Within r2SCAN+rVV10, AgSbS2 in P-1, triclinic is found to have a V/N of 22.5 Å^3/atom. In the lab, AgSbS2 (C2/c) shows a volume of 23.17 Å³/atom (diffraction).
rhombohedral LaFeO3 was studied in r2SCAN+rVV10, where its V/N equals 12.0 Å^3/atom. When LaFeO3 (Pnma) is measured, the volume is 12.14 Å³/atom (275 K, diffraction).